{"compound": "orthorhombic Ca₅Sn", "space_group": "No. 65", "method": "r2SCAN", "bare intraband plasma frequency ħω_p [eV]": 2.60, "lowest plasmon energy [eV]": 10.05, "−ε_1/ε_2 at 633 nm": 0.30, "solar absorptance α_s (opaque) [%]": 47, "visible transmittance T_vis at a film thickness of 10 nm [%]": 39, "hyperbolic bandwidth [eV]": 0.00}
{"compound": "tetragonal TaRuPt₂", "space_group": "No. 139", "method": "r2SCAN", "saturation magnetization [T]": 0.22, "P(E_F) [%]": 1}
{"compound": "GdMoB4", "space_group": "Pbam", "method": "r2SCAN", "saturation magnetization [T]": 1.27}
{"compound": "half-Heusler MnNiSb", "method": "r2SCAN", "abs. cross section per particle volume (small sphere in water, 400–700 nm) [μm²/μm³]": 12, "abs. cross section per particle volume (small sphere in water, 700–1350 nm) [μm²/μm³]": 13}
{"compound": "CsKLi2Se2", "space_group": "P4mm", "method": "r2SCAN+rVV10", "effective mass of holes in the a–b plane [m_0]": 0.98, "hole effective mass along the c axis [m_0]": 4.9}
{"compound": "tetragonal CrAuSn₄", "space_group": "No. 124", "method": "r2SCAN", "Sn 5p PDOS per atom integrated over occupied states": 2.5, "Sn 5p-band center vs. E_F (occupied states) [eV]": -3.31}
{"compound": "orthorhombic Li₃CdSi", "space_group": "No. 63", "method": "r2SCAN", "calculated band gap [eV]": 0.00}
{"compound": "orthorhombic SrPd₅Sn₂", "space_group": "No. 71", "method": "r2SCAN", "V_zz(Sr) [×10²¹ V/m²]": -3.53, "asymmetry parameter of the electric field gradient at Sr": 0.87, "absolute value of the nuclear quadrupole coupling constant of strontium [MHz]": 26.0, "maximum strontium nuclear quadrupole resonance (NQR) frequency [MHz]": 4.06, "V_zz(Sn) [×10²¹ V/m²]": 12.8, "asymmetry parameter of the electric field gradient at Sn": 0.44}
{"compound": "tetragonal Sr₂ZnN₂", "space_group": "No. 139", "method": "r2SCAN", "Bader volume averaged over Sr sites [Å^3]": 18.5, "Bader volume averaged over Zn sites [Å^3]": 20.2, "Bader volume averaged over N sites [Å^3]": 18.8}
{"compound": "C14H11ClN2OS", "space_group": "P-1", "method": "r2SCAN+rVV10", "hole effective mass along [100] [m_0]": 3.1}
{"compound": "orthorhombic Pd₄SbP", "space_group": "No. 36", "method": "r2SCAN", "Pd-4d N(E_F) per eV per Pd atom": 0.21, "Sb-5s N(E_F) per eV per Sb atom": 0.083, "Sb-5p N(E_F) per eV per Sb atom": 0.35, "P-3p N(E_F) per eV per P atom": 0.37}
{"compound": "NiRhIrPd", "space_group": "P4mm", "method": "r2SCAN + SOC", "magnetic anisotropy constant K [MJ/m³]": 1.15, "magnetocrystalline energy [meV per magnetic atom]": 0.38}
{"compound": "trigonal RbCd₂F₆", "space_group": "No. 162", "method": "r2SCAN", "Rb 4p PDOS per atom integrated over occupied states": 6.0, "Rb 4p-band center vs. E_F (occupied states) [eV]": -6.88, "Cd 4d PDOS per atom integrated over occupied states": 9.8, "Cd 4d-band center vs. E_F (occupied states) [eV]": -5.26, "F 2p PDOS per atom integrated over occupied states": 5.7, "F 2p-band center vs. E_F (occupied states) [eV]": -1.68}
{"compound": "Mg3Ni2Ga3", "space_group": "Cmcm", "method": "r2SCAN", "V_zz(Ni) [×10²¹ V/m²]": 1.01, "asymmetry parameter of the electric field gradient at Ni": 0.92, "absolute value of the nuclear quadrupole coupling constant of nickel [MHz]": 3.94, "maximum nickel nuclear quadrupole resonance (NQR) frequency [MHz]": 2.23}
{"compound": "tetragonal Ba₇AgSb₂O₂", "space_group": "No. 139", "method": "r2SCAN+rVV10", "Ba 5p PDOS per atom integrated over occupied states": 5.9, "Ba 5p-band center vs. E_F (occupied states) [eV]": -14.51, "Ag 4d PDOS per atom integrated over occupied states": 9.9, "Ag 4d-band center vs. E_F (occupied states) [eV]": -4.45, "Sb 5s PDOS per atom integrated over occupied states": 1.8, "Sb 5s-band center vs. E_F (occupied states) [eV]": -9.01}
{"compound": "Li3AlMo2O6(AsO4)2", "space_group": "P-1", "method": "r2SCAN", "elastic constant C45 [GPa]": 0.9, "elastic constant C46 [GPa]": -0.4, "elastic constant C56 [GPa]": 2.1}
{"compound": "ZrZnGaAl", "space_group": "Pmmm", "method": "r2SCAN", "elastic constant C44 [GPa]": 86.5, "elastic constant C55 [GPa]": 77.9, "elastic constant C66 [GPa]": 81.5}
{"compound": "Ta", "space_group": "P63/mmc", "method": "r2SCAN", "Re(ε) at 633 nm": 7.7, "ε_2 at 633 nm": 34}
{"compound": "Ba2Ag2SbAs", "space_group": "P-6m2", "method": "r2SCAN+rVV10", "m_n* parallel to the (001) plane [m_0]": 0.066, "m_e*[001] [m_0]": 0.43}
{"compound": "Ba2Ga2SiO7", "space_group": "P21", "method": "r2SCAN", "Bader volume averaged over Ba sites [Å^3]": 24.3, "Bader volume averaged over Ga sites [Å^3]": 9.1, "Bader volume averaged over Si sites [Å^3]": 2.9, "Bader volume averaged over O sites [Å^3]": 16.5}
{"compound": "C38H32O4Si4", "space_group": "P-1", "method": "r2SCAN+rVV10", "cell volume per atom [A^3/atom]": 9.9}
{"compound": "orthorhombic ScPO₄", "space_group": "No. 63", "lab value": "ScPO4 (I41/amd): optical gap 7.5 eV (powder, exciton peak in VUV luminescence excitation spectrum)", "method": "r2SCAN + SOC", "r2SCAN E_g w/ SOC [eV]": 4.00}
{"compound": "CaTi2Ir3", "space_group": "P4/mmm", "system": "193Ir Mössbauer spectrum", "method": "r2SCAN", "average isomer shift relative to Ir metal [mm/s]": 1.26}
{"compound": "orthorhombic ScPd₃Cu₂", "space_group": "No. 65", "method": "r2SCAN", "free-carrier plasma frequency [eV]": 3.37, "Fermi velocity v_F (rms) [×10⁵ m/s]": 3.97, "λ × ρ_0 [×10⁻¹⁶ Ω m²]": 20.1, "minimum plasma energy ħω_p [eV]": 2.83, "plasma frequency along the direction where it is highest [eV]": 4.12, "ρ × λ (best axis) [×10⁻¹⁶ Ω m²]": 14.5}
{"compound": "tetragonal Er₅Rh₄Ge₁₀", "space_group": "No. 127", "method": "r2SCAN", "nearest-neighbour bond length d(Rh–Ge) [Å]": 2.42, "Ge–Ge nearest-neighbor distance [Å]": 2.44, "nearest-neighbour bond length d(Er–Ge) [Å]": 2.89}
{"compound": "monoclinic Ca₂AlTiO₅", "space_group": "No. 9", "method": "r2SCAN+U", "pressure coefficient of the band gap dE_g/dP [meV/GPa]": -28.7, "calculated bandgap volume deformation potential α_V [eV]": 3.75, "calculated dE_g^dir/d ln V [eV]": 3.98, "d ln M/d ln V": 0.15, "bulk modulus B [GPa]": 131}
{"compound": "orthorhombic Ta₂TeS₃", "space_group": "No. 44", "method": "r2SCAN+rVV10", "density of states at the Fermi level with spin-orbit coupling [per eV per atom]": 0.59}
{"compound": "Sc2AsSe", "space_group": "P63/mmc", "method": "r2SCAN", "absolute value of the nuclear quadrupole coupling constant of arsenic [MHz]": 11.9, "maximum arsenic nuclear quadrupole resonance (NQR) frequency [MHz]": 5.95, "V_zz(Se) [×10²¹ V/m²]": 0.77, "asymmetry parameter of the electric field gradient at Se": 0.00}
{"compound": "Rb2CaGeI6", "space_group": "Fm-3m", "method": "r2SCAN+rVV10", "electron effective mass [m_0]": 0.37}
{"compound": "monoclinic Ba₂Pt₂GaSn₃", "space_group": "No. 8", "method": "r2SCAN", "remark": "metallic, and in good metals electrons carry most of the heat", "Pugh ratio (K/G)": 2.44, "longitudinal speed of sound [km s⁻¹]": 3.28, "transverse speed of sound [km s⁻¹]": 1.69, "Debye velocity [km s⁻¹]": 1.89, "Debye temperature [K]": 188, "minimum phonon thermal conductivity [W/(m K)]": 0.42}
{"compound": "monoclinic Ce₂ScI₆", "space_group": "No. 12", "method": "r2SCAN+rVV10", "electron effective mass [m_0]": 1.90}
{"compound": "tetragonal KTlBr₂", "space_group": "No. 123", "method": "r2SCAN shifted to the HSE06 gap + SOC", "refractive index extrapolated to infinite wavelength": 1.98, "electronic dielectric constant": 3.91, "589 nm refractive index": 2.09, "long-wavelength refractive-index anisotropy": 0.007, "589 nm birefringence": 0.005, "threshold energy for direct absorption of 1 per micrometer [eV]": 2.70}